{"compound": "BeZnGa4SnGeP8", "space_group": "P-42m", "method": "r²SCAN", "modulus of rigidity [GPa]": 57, "Young's modulus of elasticity [GPa]": 139}
{"compound": "ordered Mg0.5Hg0.5Te", "space_group": "I-42d", "method": "r²SCAN+rVV10", "modulus of rigidity [GPa]": 13, "Young's modulus of elasticity [GPa]": 35}
{"compound": "Zn8TeSe2S5", "space_group": "P-42m", "method": "r²SCAN", "modulus of rigidity [GPa]": 32, "Young's modulus of elasticity [GPa]": 84}
{"compound": "intermetallic Hf2IrZn", "space_group": "Fm-3m", "method": "r²SCAN", "modulus of rigidity [GPa]": 37, "Young's modulus of elasticity [GPa]": 102}
{"compound": "intermetallic LiHf3Re2", "space_group": "Fd-3m", "method": "r²SCAN", "modulus of rigidity [GPa]": 45, "Young's modulus of elasticity [GPa]": 124}
{"compound": "Zr3SiB5", "space_group": "P-62m", "method": "r²SCAN", "modulus of rigidity [GPa]": 177, "Young's modulus of elasticity [GPa]": 418}
{"compound": "molybdenum nickel phosphide Mo2Ni3P", "space_group": "P6_3/mmc", "method": "r²SCAN", "modulus of rigidity [GPa]": 139, "Young's modulus of elasticity [GPa]": 357}
{"compound": "cesium scandium zirconium nitride CsSc4Zr8N15", "space_group": "C2/m", "method": "r²SCAN", "modulus of rigidity [GPa]": 40, "Young's modulus of elasticity [GPa]": 104}
{"compound": "tantalum molybdenum nickel boride Ta3MoNi2B4", "space_group": "Pmm2", "method": "r²SCAN", "modulus of rigidity [GPa]": 202, "Young's modulus of elasticity [GPa]": 494}
{"compound": "zirconium zinc oxide Zr4Zn2O", "space_group": "C2/m", "method": "r²SCAN", "modulus of rigidity [GPa]": 72, "Young's modulus of elasticity [GPa]": 182}
{"compound": "Fe3Si", "space_group": "Fm-3m", "method": "r²SCAN", "modulus of rigidity [GPa]": 50, "Young's modulus of elasticity [GPa]": 137, "experimental value": "shear modulus = 88 GPa (experimental value quoted from Rausch and Kayser), Young's modulus = 228 GPa (experimental value quoted from Rausch and Kayser)"}
{"compound": "yttrium rhenium silicide YRe4Si2", "space_group": "Cmmm", "method": "r²SCAN", "modulus of rigidity [GPa]": 107, "Young's modulus of elasticity [GPa]": 272}
{"compound": "hafnium tantalum nitride HfTa4N3", "space_group": "R-3m", "method": "r²SCAN", "modulus of rigidity [GPa]": 116, "Young's modulus of elasticity [GPa]": 306}
{"compound": "YAl", "space_group": "Pm-3m", "method": "r²SCAN", "modulus of rigidity [GPa]": 38, "Young's modulus of elasticity [GPa]": 96}
{"compound": "ScTc2SiC", "space_group": "Cmcm", "method": "r²SCAN", "modulus of rigidity [GPa]": 77, "Young's modulus of elasticity [GPa]": 203}
{"compound": "Co2FeAl", "space_group": "Fm-3m", "method": "r²SCAN", "modulus of rigidity [GPa]": 120, "Young's modulus of elasticity [GPa]": 302}
{"compound": "CuBeAlSi2S7", "space_group": "P31", "method": "r²SCAN", "modulus of rigidity [GPa]": 27, "Young's modulus of elasticity [GPa]": 69}
{"compound": "Sc3B4O", "space_group": "R-3m", "method": "r²SCAN", "modulus of rigidity [GPa]": 183, "Young's modulus of elasticity [GPa]": 418}
{"compound": "intermetallic PaNi2OsBe2", "space_group": "Cmmm", "method": "LDA", "modulus of rigidity [GPa]": 92, "Young's modulus of elasticity [GPa]": 241}
{"compound": "intermetallic Sc2Hf4Al3", "space_group": "P6_3/mcm", "method": "GGA-PBEsol", "modulus of rigidity [GPa]": 53, "Young's modulus of elasticity [GPa]": 136}
{"compound": "iron cobalt silicide Fe3CoSi8", "space_group": "C2/m", "method": "r²SCAN", "modulus of rigidity [GPa]": 93, "Young's modulus of elasticity [GPa]": 239}
{"compound": "HfZr2O3", "space_group": "P-62c", "method": "r²SCAN", "modulus of rigidity [GPa]": 131, "Young's modulus of elasticity [GPa]": 328}
{"compound": "HgTe", "space_group": "P3221", "method": "r²SCAN+rVV10", "modulus of rigidity [GPa]": 14, "Young's modulus of elasticity [GPa]": 36, "experimental value": "HgTe (F-43m): shear modulus = 14.7 GPa, Young's modulus = 39.4 GPa (290 K, Hill average from single-crystal stiffnesses)"}
{"compound": "intermetallic Hf9HgSn2", "space_group": "P4_2/mmc", "method": "r²SCAN", "modulus of rigidity [GPa]": 60, "Young's modulus of elasticity [GPa]": 153}
{"compound": "bismuth cadmium oxide Bi2Cd2O7", "space_group": "Fd-3m", "method": "r²SCAN", "modulus of rigidity [GPa]": 63, "Young's modulus of elasticity [GPa]": 164}
{"compound": "magnesium zirconium oxide MgZr3O", "space_group": "Pm-3m", "method": "r²SCAN", "modulus of rigidity [GPa]": 24, "Young's modulus of elasticity [GPa]": 68}
{"compound": "intermetallic Hf4Os3Zn", "space_group": "Im-3m", "method": "r²SCAN", "modulus of rigidity [GPa]": 113, "Young's modulus of elasticity [GPa]": 288}
{"compound": "yttrium nickel silicide YNi2Si2", "space_group": "I4/mmm", "method": "r²SCAN", "modulus of rigidity [GPa]": 79, "Young's modulus of elasticity [GPa]": 200}
{"compound": "rock salt titanium monocarbide", "space_group": "Fm-3m", "method": "r²SCAN", "modulus of rigidity [GPa]": 193, "Young's modulus of elasticity [GPa]": 466, "experimental value": "shear modulus = 186 GPa (face centered cubic), Young's modulus = 450 GPa (fibre)"}
{"compound": "InSn2ON3", "space_group": "R-3m", "method": "r²SCAN", "modulus of rigidity [GPa]": 88, "Young's modulus of elasticity [GPa]": 225}
{"compound": "Na5Mg6Zn4Al5S20", "space_group": "Pc", "method": "r²SCAN", "modulus of rigidity [GPa]": 20, "Young's modulus of elasticity [GPa]": 53}
{"compound": "Sc6Cd2N", "space_group": "Fm-3m", "method": "r²SCAN", "modulus of rigidity [GPa]": 55, "Young's modulus of elasticity [GPa]": 135}